r2SCAN+SOC gives orthorhombic CuTi (Pmma) a net magnetization of 0.41 μB/atom.
LDA gives tetragonal Fe2Mn4GeSi (P-4m2) (16 GPa) (remark: doubtful) a net magnetization of 0.51 μB/atom.
HSE06 predicts that orthorhombic MnSr2O3 (Immm) (-0.5% strain applied along the [010] axis) (remark: doubtful: the k-mesh, or the interpolation on it, may be too coarse) has a net magnetization of 0.61 μB/atom.
HSE06 gives tetragonal FeCoSb (P4/nmm) a net magnetization of 1.56 μB/atom.
PBEsol+SOC predicts that tetragonal PbAlFe2Mn4 (I4/mmm) has a net magnetization of 1.56 μB/atom.
PBEsol predicts that trigonal Mn2LuO6 (P-31m) has a net magnetization of 0.56 μB/atom.
HSE06 predicts that WNbFe (Imma) has a net magnetization of 0.78 μB/atom.
PBEsol+U gives tetragonal NiCs2F5 (P4/mmm) (-3.6% strain applied along the [001] axis) a net magnetization of 0.00 μB/atom.
r²SCAN predicts that tetragonal Ni2FeMgC (P4/mmm) (-1.5% axial strain along [100] at fixed cross-section) has a net magnetization of 0.38 μB/atom.
PBEsol predicts that Mn2AlIn (P4/mmm) has a net magnetization of 1.27 μB/atom.
optB86b-vdW+U+SOC predicts that CuCrO2 (Cmcm) has a net magnetization of 0.00 μB/atom.
LDA gives L12 CrPd3 (Pm-3m) (remark: not the ground state) a net magnetization of 0.63 μB/atom.
v2-sregTM predicts that rhombohedral TaVZr2 (R-3m) (remark: not the ground state) has a net magnetization of 0.00 μB/atom.
SCAN gives CrHfAs2 (P-3m1) a net magnetization of 0.00 μB/atom.
rev-vdW-DF2 gives tetragonal Fe3N2 (I4/mmm) (-0.75% strain applied along the [100] axis) (remark: not the ground state) a net magnetization of 0.00 μB/atom.
HISS gives tetragonal ZnMgTi2La4N2 (I4/mmm) a net magnetization of 0.30 μB/atom.
When SnFe2Mn (P63/mmc) is measured, the saturation moment per atom is 1.468 μB (polycrystal, 10 K). PBEsol gives cubic SnFe2Mn (Fm-3m) (remark: not the ground state) a net magnetization of 0.76 μB/atom.
PBEsol gives tetragonal Fe2YGeSi (I4mm) ((001) biaxial strain, ε = +1.5%) a net magnetization of 0.00 μB/atom.
PBEsol gives monoclinic WMoSc2Mg2O8 (C2/m) (15 GPa) (remark: not the ground state) a net magnetization of 0.02 μB/atom.
In the lab, unstrained AlCo2Nb (Fm-3m) shows a saturation moment per atom of 0.338 μB (at 4.2 or 5 K). LDA predicts that Heusler AlCo2Nb (Fm-3m) (strained +3% in shear between [001] and [110]) has a net magnetization of 0.43 μB/atom.
r²SCAN predicts that tetragonal NiPtCo2 (I4/mmm) has a net magnetization of 1.26 μB/atom.
HSE06 predicts that Ba3Ti2S6 (I4/mmm) (+0.5% biaxial strain in the (001) plane) has a net magnetization of 0.18 μB/atom.
LDA (VWN) gives tetragonal Al3Rh2Mn (P4/mmm) ((001) biaxial strain, ε = +0.75%) a net magnetization of 0.34 μB/atom.
r²SCAN gives tetragonal CrK2H5 (P4/mmm) (remark: not the ground state) a net magnetization of 0.38 μB/atom.